1. rhombohedral NiMnTe2 (R3m): rev-vdW-DF2 magnetic moment 0.8 μB/atom
2. RuPO3, sheet: PBEsol magnetic moment 0.2 μB/atom
3. monoclinic Fe2LiNaO4 (P2/m): PBE magnetic moment 0.7 μB/atom
4. orthorhombic FeNaF3 (Cmcm): WC magnetic moment 0.8 μB/atom
5. Sr2FeSnO6 (P4/mmm): LDA magnetic moment 0.3 μB/atom
6. monoclinic MnHgTe2 (Cm), on the lattice of CdMnTe2: PBE magnetic moment 0.0 μB/atom
7. TiTaO4 (R-3m): r²SCAN+rVV10 magnetic moment 0.2 μB/atom
8. tetragonal Ga2CoFe (P4/mmm), on the lattice of FePtGa2: PBEsol magnetic moment 0.1 μB/atom
9. rhombohedral Al2Mn3Nb3 (R3m): PBEsol magnetic moment 0.5 μB/atom
10. tetragonal Al2CoNi (P4/mmm), on the lattice of RuCoAl2: PBE magnetic moment 0.2 μB/atom
11. orthorhombic TaFePb2O6 (Pmm2), -1% biaxial strain in the (010) plane: rSCAN (remark: not the ground state) magnetic moment 0.5 μB/atom
12. LaCeH6 (R-3m), -3.6% biaxial strain in the (11-20) plane, other dimensions held: PBEsol magnetic moment 0.1 μB/atom
13. L12 FeNi3 (Pm-3m): PBEsol magnetic moment 1.2 μB/atom [observed: saturation moment per atom 1.183 μB (magnetic induction)]
14. monoclinic NiLa4O7 (C2/m): PBE+U magnetic moment 0.0 μB/atom
15. 2H-BaCoO3 (P63/mmc): PBE+U magnetic moment 0.2 μB/atom
16. brownmillerite Fe2Sr2O5 (Ima2), spins alternating (100) planes: PBEsol magnetic moment 0.1 μB/atom
17. monoclinic CrKAs2O7 (C2), -4.5% biaxial strain in the (001) plane: PBEsol magnetic moment 0.3 μB/atom
18. trigonal V2SnPtSe8 (P3m1), +1% biaxial strain in the (0001) plane: rev-vdW-DF2 magnetic moment 0.2 μB/atom
19. tetragonal TiCrCN (P4/mmm), -3% uniaxial strain along [100]: PW91 (remark: not the ground state) magnetic moment 0.5 μB/atom
20. tetragonal Ni3Co2Cu3 (P-4m2): PBE magnetic moment 0.6 μB/atom
21. HgMnS2 (Cm), -2.4% biaxial strain in the (001) plane: RPBE magnetic moment 0.0 μB/atom
22. monoclinic V2TiWO8 (Pm): RPBE magnetic moment 0.3 μB/atom
23. orthorhombic CrBaKO3 (Cmce): PBE+U magnetic moment 0.0 μB/atom
24. tetragonal CrWO6 (P4/mmm), -2% biaxial strain in the (001) plane: PBE magnetic moment 0.0 μB/atom